Simulation summary

Hf2Pt2Se3Te5 [Cm] by r²SCAN+rVV10 → a-axis length 25.21 Å, unit cell dimension b 3.887 Å, c lattice constant 6.724 Å, conventional-cell β 105.3 deg
IrCo7Ni2 [C2/m], (100) slab, film 18.7 angstroms in thickness by GGA-PBEsol → calculated band gap 0.00 eV
Gd2SCl4 [C2/c], (001) slab, film 3.4 angstroms in thickness by r²SCAN → electron affinity χ 3.72 eV
CdPdPt2O6 [Cmmm], Al dopant on a Cd site, 1 in every 4 substituted by optPBE-vdW → calculated largest Eg near the Fermi energy 0.634 eV, calculated highest occupied to lowest unoccupied eigenvalue gap 0.000 eV
Ag5Al6 [C2/m], (100) slab, film 9.3 angstroms in thickness by PET-OMat-S (machine-learned potential) → surface energy 0.80 J/m^2
LaAl3Si [I4mm], In dopant on an Al site (5-fold site), 1 in every 15 substituted by LAK → density of states within about 0.4 eV of the Fermi energy 0.404 states/eV per atom
Hf2SSe3 [P2/m] by TASK → calculated largest Eg near the Fermi energy 1.397 eV, calculated highest occupied to lowest unoccupied eigenvalue gap 1.397 eV [experimental value: Hf2SSe3 (alloy, P-3m1): band gap = 1.35 eV (300 K, optical absorption edge)]
NaGeP [P63mc], neutral Ge antisite on the P site, relative to the pure elements, supercell of 24 atoms by HSE (remark: doubtful: it includes the strain energy of another functional's geometry) → energy of formation 1.43 eV